DFT results

SrBi$_{4}$Te$_{4}$ (P$\bar{3}$m1)
functional: r2SCAN+rVV10
ρ$_{calc}$: 7.46 g/cc
decomposition energy (negative if stable): 40 meV atom⁻¹
E$_{coh}$: 3.03 eV atom⁻¹
electronic density of states at the Fermi level N(E$_{F}$): 0.02 per eV per atom

AgPbCuMn2Te4 (Cmc21)
functional: r²SCAN
maximum altermagnetic spin splitting: 0.35 eV
average AM spin splitting: 0.035 eV
energy gain of the most stable altermagnetic configuration over the lowest non-altermagnetic one: 0.3 meV per magnetic atom

α-Gd$_{2}$S$_{3}$
functional: GGA-PBE
ρ$_{calc}$: 6.10 g/cc
decomposition energy (negative if stable): 6 meV atom⁻¹
expt.: density = 6.15 g/cm³ (orthorhombic)

Cs$_{2}$CoO$_{3}$ (C2/m), transition: Néel
functional: r2SCAN+U fit to orders
Curie-Weiss temperature from energy mapping: -1199 K
magnon bandwidth W from a fit to the energies of magnetic configurations: 114 meV
magnon velocity v$_{m}$ by energy-mapping analysis: 51.9 km s⁻¹

CaAuGe (P$\bar{6}$m2)
functional: r²SCAN
ρ$_{calc}$: 8.10 g/cc
decomposition energy (negative if stable): 31 meV atom⁻¹
E$_{coh}$: 3.89 eV atom⁻¹
electronic density of states at the Fermi level N(E$_{F}$): 0.29 per eV per atom

CrAs$_{2}$O$_{7}$ (P2$_{1}$)
functional: r²SCAN
net spin moment: 0.20 Bohr magnetons per atom

LiH$_{2}$PO$_{2}$ (C2/m)
functional: r2SCAN+rVV10
exfoliation energy: 10.3 meV/Å²
ionisation energy of a free-standing layer: 6.60 eV
net magnetic moment per unit area of a freestanding monolayer: 0 μB per nm²
calculated difference between the minimum direct gap and the fundamental band gap of the freestanding monolayer: 0.00 eV
calculated bulk-to-monolayer band-gap widening: 0.48 eV

GdTaGe (P4/nmm)
functional: r²SCAN
ρ$_{calc}$: 10.62 g/cc
decomposition energy (negative if stable): -33 meV atom⁻¹
E$_{coh}$: 5.97 eV atom⁻¹
electronic density of states at the Fermi level N(E$_{F}$): 0.24 per eV per atom

Fe$_{2}$RuO$_{3}$Cl$_{4}$ (Immm)
functional: r2SCAN+U+rVV10
mean atomic volume: 17.1 Å³ per atom

SmZn$_{2}$Ge$_{2}$ (I4/mmm)
functional: GGA-PBEsol
Hubbard-I promotion energy of an f electron into empty conduction states: 6.0 eV

CuBS$_{2}$ (Pna2$_{1}$)
functional: r2SCANh
calculated bandgap energy: 3.13 eV
expt.: CuBS2 (I-42d): optical gap = 3.61 eV (at an unstated temperature, by diffuse reflectance, on a powder)

Tl$_{2}$MnPdCl$_{6}$ (R32)
functional: r2SCAN+U
ΔE$_{f}$: -1.17 eV atom⁻¹

Mg$_{5}$SnTe$_{3}$ (R3m)
functional: r²SCAN
ρ$_{calc}$: 3.64 g/cc
decomposition energy (negative if stable): 43 meV atom⁻¹
E$_{coh}$: 2.82 eV atom⁻¹

Y$_{2}$C$_{2}$Te (C2/m)
functional: r²SCAN
calculated bandgap energy: 0.00 eV

LaFeO$_{3}$ perovskite (Pnma)
functional: GGA-PBE
net spin moment: 0.00 Bohr magnetons per atom
expt.: saturation moment per atom = 0.0088 μB (orthorhombic perovskite, single crystal, in a saturating field, weak ferromagnetic moment of canted antiferromagnet, bulk)

RbTiMo$_{2}$O$_{8}$ (P$\bar{3}$m1)
functional: r²SCAN
remark: the magnetic order is undecided
net spin moment: 0.08 Bohr magnetons per atom